DFT results

SrAg5In in #119
functional: DFT-PBEsol
mean atomic volume: 20.2 Å³ per atom

ScZrV2Sb2 in #107
functional: hybrid DFT (HSE06)
mean atomic volume: 19.1 Å³ per atom

B2Al4P5As in P3m1
functional: DFT (r2SCAN)
mean atomic volume: 18.0 Å³ per atom

Mg4Mn4SnSi2Ge in I4mm
functional: DFT-PBEsol
mean atomic volume: 16.2 Å³ per atom

ordered CoNiAs0.25P0.75 in #107
functional: r2SCAN+rVV10
mean atomic volume: 11.2 Å³ per atom

Heusler VNi2Sn
functional: DFT-PBEsol
mean atomic volume: 13.3 Å³ per atom
experiment: volume 13.74 Å³/atom (diffraction)

AgAlSnTe4 in #82
functional: DFT-PBEsol
mean atomic volume: 32.1 Å³ per atom

La2CoGa in #160
functional: r2SCAN+rVV10
mean atomic volume: 23.6 Å³ per atom

HfSc3Ga4Sb4 in #107
functional: PET-MAD-S 1.6 (machine-learned potential)
mean atomic volume: 22.2 Å³ per atom

MgSe (magnesium selenide) in #136, +0.8% biaxial strain in the (100) plane
functional: r2SCAN+D3(BJ)
mean atomic volume: 26.6 Å³ per atom

GaAl2N3 in Imm2, at 20 GPa
functional: DFT (r2SCAN)
mean atomic volume: 9.9 Å³ per atom

Ta3ZrVN5 in #156
functional: hybrid DFT (HSE06)
mean atomic volume: 10.5 Å³ per atom

Zn3Si in Pmmm
functional: DFT (r2SCAN)
mean atomic volume: 14.6 Å³ per atom

Rb5KO2Te in #123
functional: DFT-PBEsol
mean atomic volume: 37.1 Å³ per atom

LaTiPt2Ge2 in #164
functional: SevenNet-l3i5 (machine-learned potential)
mean atomic volume: 19.5 Å³ per atom

Ta2Pd in #139
functional: EAM (force field)
remark: doubtful: it relaxed to a cell whose proportions differ from the given one's by over 8%
mean atomic volume: 16.9 Å³ per atom